DFT results

Task: estimate the DFT (PBE) result for CoPdCu (space group P-3m1) (+1.5% biaxial strain in the (0001) plane, other dimensions held).
Answer: net moment 0.64 μB/atom

Task: estimate the DFT (PBE) result for orthorhombic CaMgF4 (space group #65) (+3.6% axial strain in the [100] direction).
Answer: lowest optical phonon at the zone centre (negative if imaginary) 78.64 cm⁻¹, mean electronic relative permittivity 2.037 and long-wavelength refractive index (mean over directions) 1.427

Q: What does PBE+D3(BJ) give for rhombohedral ordered Mg0.2Zn0.8S (space group #160) (+1.5% isotropic strain within the (0001) plane)?
A: The mean electron mass is 0.18 m_e.

Task: estimate the PET-OMAD-S (machine-learned potential) result for rhombohedral ScCu3Se3 (space group #148) (+1.5% isotropic strain within the (0001) plane).
Answer: energy relative to the unstrained cell 3.578 meV/atom and mean in-plane stress, positive in tension 2.094 GPa

Task: estimate the DFT (r2SCAN) result for VFeSb (space group F-43m).
Answer: energy of formation -0.12 eV/atom

Task: estimate the EAM (force field) result for tetragonal FeCoNi (space group #107).
Answer: volume 11.3 Å³/atom

Task: estimate the PBE0@PBE result for tetragonal lanthanum niobate (space group #115).
Answer: calculated band gap 4.08 eV
Measurements on LaNbO4 (C2/c) find an optical gap of 4.35 eV (from a fit that allows for excitons, at an unstated temperature, by diffuse reflectance, on a powder).

Task: estimate the rVV10 result for trigonal yttrium monobromide (space group #164) (remark: without LO-TO splitting).
Answer: top optical phonon 220 cm-1

Task: estimate the SCAN result for KLaSi4 (space group Pmmm) (remark: doubtful: it includes the strain energy of another functional's geometry).
Answer: energy of formation -0.23 eV/atom

Q: What does PBE+U give for Li5Ni3As4O16 (space group Pm)?
A: The energy of formation is -1.84 eV/atom.

Task: estimate the DFT (PBEsol) result for a sheet of titanium disulfide.
Answer: work function 5.80 eV

Task: estimate the rVV10 result for tetragonal ordered Zn0.5Cd0.5PbO2 (space group #107).
Answer: energy of formation -1.07 eV/atom

Task: estimate the DFT-LDA result for Hg2SSe (space group Amm2).
Answer: density of states within about 0.2 eV of the Fermi level 0.396 states/eV per atom and mean Fermi velocity 6.416 10⁵ m/s

Task: estimate the DFT (PBE) result for orthorhombic HfPdTi (space group #62) (under 10 GPa pressure).
Answer: lattice constant a 6.195 Å, lattice constant b 4.351 Å, lattice constant c 7.706 Å, density 10.64 g/cm³, mean distance to the nearest neighbour 2.577 Å and mean distance from the Ti site to its 9 nearest neighbours 2.830 Å

Task: estimate the PET-OMAD-S (machine-learned potential) result for a sheet of MoSeTe (+1.2% in-plane uniaxial strain perpendicular to the shortest lattice vector).
Answer: energy relative to the unstrained cell 1.316 meV/atom and uniaxial stress, positive in tension 1.062 N/m

Task: estimate the DFT (PBEsol) result for Cd3Mg3SeTe5 (space group Cm).
Answer: density 4.797 g/cm³, mean distance to the nearest neighbour 2.730 Å, lattice constant a 23.39 Å, lattice constant b 4.523 Å, lattice constant c 7.818 Å and β of the conventional cell 109.4 °

Task: estimate the RPBE result for In3GaP4 (space group P-43m).
Answer: calculated smallest direct gap 0.995 eV
When In0.75Ga0.25P (P63mc) is measured, the band gap is 1.6 eV (nanostructure, 10 K, photoluminescence assigned to band-to-band emission).

Task: estimate the DFT (r2SCAN) result for In2AlP3 (space group I-4m2) (on the lattice of In2AlAs3).
Answer: bulk modulus 46 GPa

Q: What does DFT (PBEsol) give for cubic Cs2AgYCl6 (space group #225) (cell parameters taken from Cs2NaYCl6) (remark: without LO-TO splitting)?
A: The top optical phonon is 284 cm-1.

Q: What does rSCAN give for orthorhombic Ag3Bi (space group #25) (remark: doubtful: it includes the strain energy of another functional's geometry)?
A: The energy of formation is 0.13 eV/atom.

Q: What does DFT (PBE) give for rhombohedral lithium bismuthate (space group #167)?
A: The energy of formation is -1.18 eV/atom.

Q: What does DFT (PBE) give for hexagonal tantalum phosphide (space group #187)?
A: The density of states within about 0.2 eV of the Fermi level is 0.145 states/eV per atom and the mean Fermi velocity is 4.028 10⁵ m/s.

Q: What does DFT (PBEsol) give for rhombohedral ordered Ge0.75Si0.25O2 (space group #148) (ε_biax = -3% in the (10-10) plane, all other strains zero)?
A: The calculated smallest direct gap is 2.529 eV.

Task: estimate the PET-OMat-S+D3(BJ) (machine-learned potential) result for hexagonal ordered InSe0.5S0.5 (space group #186).
Answer: volume 27.9 Å³/atom